| crystal | symmetry | lab value | theory | mean atomic volume [Å^3/atom] |
|---|---|---|---|---|
| Sc3Ti13C8 | R-3m, rhombohedral | - | DFT (r2SCAN) | 14.0 |
| Te20O41 | P1 | - | DFT (r2SCAN) | 15.9 |
| Na2TiS3 | C2/m, monoclinic | - | r2SCAN+rVV10 | 19.2 |
| Cu3TaTe4 | P-43m | - | hybrid DFT (HSE06) | 27.4 |
| Os4HgSb12 | Im-3, cubic | - | DFT (r2SCAN) | 24.5 |
| Li2SrAl2O2N2 | P42/m | - | DFT (r2SCAN) | 11.1 |
| Ca2Co14B | P42/mnm, tetragonal | - | DFT (r2SCAN) | 12.7 |
| W2Sn | P4/nmm, tetragonal | - | DFT (r2SCAN) | 19.2 |
| CaY2O4 | Pnma, orthorhombic | - | DFT (r2SCAN) | 13.8 |
| CaSnSe2 | I41/amd, tetragonal | - | r2SCAN+rVV10 | 26.6 |
| Nb2CoAl3 | P63/mmc | - | DFT (r2SCAN) | 14.8 |
| Gd2Mn2O7 | P21, monoclinic | - | DFT (r2SCAN) | 11.2 |
| Ni13Ir3 | Amm2 | - | DFT (r2SCAN) | 11.4 |
| CuMg30AlO32 | P4/mmm, tetragonal | - | hybrid DFT (HSE06) | 9.3 |
| 2H-BaNiO3 | P63/mmc | volume 13.20 Å³/atom (diffraction) | DFT (r2SCAN) | 13.2 |
| NaCr4Tc(CO)20(C2HNF2)3(CN)F2 | P1 | - | r2SCAN+rVV10 | 13.7 |